{"formula": "SnPb3O4", "sg": "I4mm, tetragonal", "xc": "HSE", "remark": "without LO-TO splitting", "highest phonon wavenumber at q = 0 (without LO–TO splitting) [cm⁻¹]": 507}
{"formula": "2H-WSe2", "sg": "P63/mmc", "xc": "HSE06+D3", "remark": "without LO-TO splitting", "highest phonon wavenumber at q = 0 (without LO–TO splitting) [cm⁻¹]": 323, "experiment": "highest zone-centre phonon 310 cm⁻¹ (resonant Raman scattering)"}
{"formula": "W2N", "sg": "P63/mmc", "case": "+1.6% biaxial strain in the (0001) plane", "xc": "PET-OMAD-S (machine-learned potential)", "remark": "without LO-TO splitting", "highest phonon wavenumber at q = 0 (without LO–TO splitting) [cm⁻¹]": 575}
{"formula": "wolframite-type NiMoO4", "sg": "P2/c", "xc": "MACE-MPA-0+D3(BJ) (machine-learned potential)", "remark": "not the ground state; without LO-TO splitting", "highest phonon wavenumber at q = 0 (without LO–TO splitting) [cm⁻¹]": 815, "experiment": "highest zone-centre phonon 852 cm⁻¹ (polycrystal, 295 K, Raman spectroscopy)"}